Computed values

compound & symmetry & case & functional & remark & result & experiment \\
\hline
Ru7Si2O12 & C2/c & - & DFT (PBEsol) & - & computed E$_{gap}$ 0.0 eV & - \\
Mn$_{3}$Ge & Pm-3n & - & LDA (VWN) & - & density of states N(E) averaged over approximately E$_{F}$ ± 0.2 eV 1.568 states/eV per atom; spin polarization around the Fermi energy 34.00 %; maximum local spin moment 0.500 μB & Mn3Ge (P63/mmc): ordered moment = 2.2 μB (for Mn, give or take 0.1, at 10 K, by polarised neutron diffraction, on a single crystal) \\
GdNiO$_{2}$ & P4/mmm & - & HISS & - & bulk modulus B 173 GPa & - \\
NiCu$_{4}$S$_{5}$ & I-4 & - & DFT (r2SCAN) & - & density of states N(E) averaged over approximately E$_{F}$ ± 0.2 eV 0.803 states/eV per atom & - \\
ordered K$_{1.75}$Na$_{0.25}$O & Imm2 & - & r2SCAN+rVV10 & doubtful: it includes the strain energy of another functional's geometry & formation energy per atom -1.2 eV atom⁻¹ & - \\
Yb$_{2}$Co$_{3}$NiSi$_{4}$ & C222 & - & DFT (PBEsol) & - & formation energy per atom -0.8 eV atom⁻¹ & - \\
C$_{8}$H$_{12}$O$_{4}$ & P-1 & pressure: 6 GPa & r2SCAN+D3(BJ) & - & cell length a 5.325 Å; b 5.490 Å; unit-cell parameter c 5.865 Å; theoretical density 1.810 g/cc; nearest-neighbor distance averaged over all atoms 1.115 Å; d$_{min}$(O–first shell) 0.973 Å & - \\
Mg$_{2}$Pb$_{3}$S$_{4}$Se & Imm2 & - & hybrid DFT (HSE06) & - & volume per atom 31 Å3/atom & - \\